First-principles data

crystal; space group; case; theory; remark; result; observed
Ta2GaC MAX phase; P63/mmc; -; rSCAN; -; D(E) averaged from about 0.2 eV below to about 0.2 eV above E_F 0.360 states/eV per atom; -
GaHf4N2Sc; P-6m2; -; HSE06; -; D(E) averaged from about 0.2 eV below to about 0.2 eV above E_F 0.316 states/eV per atom; -
Pd3Rh2; R-3m; ε_[1-100] = +1.6%, uniaxial; PBEsol; -; "D(E) averaged from about 0.2 eV below to about 0.2 eV above E_F 1.698 states/eV per atom; energy relative to the unstrained structure 2.597 meV/atom; uniaxial stress σ (positive in tension) 3.889 GPa"; -
Bi2CaHg2Na2; R-3m; under biaxial strain of +2% in the (0001) plane; PBEsol+D3(BJ); -; D(E) averaged from about 0.2 eV below to about 0.2 eV above E_F 0.337 states/eV per atom; -
AlNb4Ti5; P4/mmm; in the Ti5W4Al lattice; PBEsol; -; D(E) averaged from about 0.2 eV below to about 0.2 eV above E_F 1.500 states/eV per atom; -
MnRh2Cu6; C2/m; -; HISS; -; "D(E) averaged from about 0.2 eV below to about 0.2 eV above E_F 0.245 states/eV per atom; degree of spin polarisation around E_F -14.83 %; largest single-site spin moment (m_max) 4.234 μ_B"; -
C2InOTi4; P-6m2; -; r2SCAN+rVV10; -; D(E) averaged from about 0.2 eV below to about 0.2 eV above E_F 0.359 states/eV per atom; -
L21 AlCo2Ta; -; -; PBEsol; -; "D(E) averaged from about 0.2 eV below to about 0.2 eV above E_F 0.423 states/eV per atom; average electron speed at the Fermi level 2.911 10⁵ m/s; degree of spin polarisation around E_F 19.05 %; largest single-site spin moment (m_max) 0.973 μ_B"; ordered moment 0.75 μB (for Co)
La3RhTe2; I4/mmm; -; AM05; -; D(E) averaged from about 0.2 eV below to about 0.2 eV above E_F 0.791 states/eV per atom; -
GaHgSe2; I4/mcm; -; SCAN; -; D(E) averaged from about 0.2 eV below to about 0.2 eV above E_F 0.455 states/eV per atom; -
CoPt3; Pm-3m; +2% biaxial strain in the (110) plane; PBEsol; -; "D(E) averaged from about 0.2 eV below to about 0.2 eV above E_F 1.407 states/eV per atom; average electron speed at the Fermi level 3.151 10⁵ m/s; degree of spin polarisation around E_F -44.09 %; largest single-site spin moment (m_max) 2.071 μ_B; energy relative to the unstrained structure 14.54 meV/atom; mean biaxial stress (tension positive) 8.833 GPa"; unstrained CoPt3 (Cu3Au type, Pm-3m): ordered moment 1.64 μB (for Co, atomically ordered)
RuSn5U; P4/mmm; -; optB86b-vdW; -; "D(E) averaged from about 0.2 eV below to about 0.2 eV above E_F 1.208 states/eV per atom; degree of spin polarisation around E_F 58.47 %; largest single-site spin moment (m_max) 2.172 μ_B"; -
AuNi2Zn; P4/mmm; at p = 7.5 GPa; LDA (VWN); -; "D(E) averaged from about 0.2 eV below to about 0.2 eV above E_F 1.100 states/eV per atom; average electron speed at the Fermi level 2.555 10⁵ m/s; largest single-site spin moment (m_max) 0.000 μ_B"; -
MoNbS4; R3m; applied [11-20]–[1-100] shear of +3%; rVV10; -; "D(E) averaged from about 0.2 eV below to about 0.2 eV above E_F 0.475 states/eV per atom; energy relative to the unstrained structure 3.345 meV/atom; stress in shear 1.882 GPa"; -
HfMo2N5Ti2; R3m; -; PBEsol; -; D(E) averaged from about 0.2 eV below to about 0.2 eV above E_F 0.514 states/eV per atom; -
InO4W; Cmmm; uniaxially strained by +2% along [010], zero transverse strain; HSE06; doubtful: the k-mesh, or the interpolation on it, may be too coarse; D(E) averaged from about 0.2 eV below to about 0.2 eV above E_F 0.058 states/eV per atom; -
CoCu; Pmma; -; TM; -; "D(E) averaged from about 0.2 eV below to about 0.2 eV above E_F 0.745 states/eV per atom; average electron speed at the Fermi level 3.191 10⁵ m/s; degree of spin polarisation around E_F -56.27 %; largest single-site spin moment (m_max) 1.735 μ_B"; -
Ir3Rh2; I4/mmm; -; PBEsol; -; D(E) averaged from about 0.2 eV below to about 0.2 eV above E_F 1.058 states/eV per atom; -
GaMgNi6; P4/mmm; in the MgPt6Ga lattice; r²SCAN; -; "D(E) averaged from about 0.2 eV below to about 0.2 eV above E_F 0.772 states/eV per atom; degree of spin polarisation around E_F -61.62 %; largest single-site spin moment (m_max) 0.667 μ_B"; -
Pt6CdAl; P4/mmm; on the lattice of Pt6InAl; r²SCAN; -; "D(E) averaged from about 0.2 eV below to about 0.2 eV above E_F 0.778 states/eV per atom; modulus of rigidity (Hill average) 68.60 GPa; Hill-averaged Young's modulus 186.6 GPa; C11 277.7 GPa; C12 201.7 GPa; C13 189.2 GPa"; -
Sb2SnSr2; Immm; in the Sr2SnBi2 lattice; PBEsol; -; D(E) averaged from about 0.2 eV below to about 0.2 eV above E_F 0.414 states/eV per atom; -
Au2LaSnZn; P4/nmm; -; mBEEF; doubtful; D(E) averaged from about 0.2 eV below to about 0.2 eV above E_F 0.292 states/eV per atom; -
BaO6Ru2Sr; Imm2; uniaxially strained by +1.5% along [001], zero transverse strain; MS-PBEl; -; "D(E) averaged from about 0.2 eV below to about 0.2 eV above E_F 0.247 states/eV per atom; degree of spin polarisation around E_F -90.46 %; largest single-site spin moment (m_max) 1.378 μ_B"; -
C2Cu4GeSc2Si; Amm2; -; LDA; -; D(E) averaged from about 0.2 eV below to about 0.2 eV above E_F 0.416 states/eV per atom; -
LuMgNi2P2; P-3m1; in the MgLaNi2P2 lattice; PBEsol+SOC; -; D(E) averaged from about 0.2 eV below to about 0.2 eV above E_F 0.596 states/eV per atom; -
BaBi4Cu2; Cmmm; under biaxial strain of +0.8% in the (010) plane; r2SCAN+D3(BJ); -; "D(E) averaged from about 0.2 eV below to about 0.2 eV above E_F 0.460 states/eV per atom; energy relative to the unstrained structure 0.783 meV/atom; mean biaxial stress (tension positive) 0.720 GPa"; -
Pd2Si; P63/mmc; -; optB86b-vdW; -; D(E) averaged from about 0.2 eV below to about 0.2 eV above E_F 0.454 states/eV per atom; -
Mo2CrPtN; P4/mmm; -; MN15-L; doubtful; "D(E) averaged from about 0.2 eV below to about 0.2 eV above E_F 0.703 states/eV per atom; degree of spin polarisation around E_F 10.79 %; largest single-site spin moment (m_max) 2.929 μ_B"; -
MoNb6Ru; Pmmm; -; r²SCAN; -; D(E) averaged from about 0.2 eV below to about 0.2 eV above E_F 0.647 states/eV per atom; -
MnZn; P4/mmm; -; r²SCAN; -; "D(E) averaged from about 0.2 eV below to about 0.2 eV above E_F 0.462 states/eV per atom; average electron speed at the Fermi level 6.492 10⁵ m/s; degree of spin polarisation around E_F -29.36 %; modulus of rigidity (Hill average) 46.54 GPa; Hill-averaged Young's modulus 120.1 GPa; C11 172.9 GPa"; -
Nb3Ru4In; R-3m; -0.75% biaxial strain in the (0001) plane; r2SCAN+D3(BJ)-ATM; -; "D(E) averaged from about 0.2 eV below to about 0.2 eV above E_F 0.967 states/eV per atom; energy relative to the unstrained structure 1.978 meV/atom; mean biaxial stress (tension positive) -2.793 GPa"; -
MgHgPt3Si; R3m; -; HSE06; -; D(E) averaged from about 0.2 eV below to about 0.2 eV above E_F 0.138 states/eV per atom; -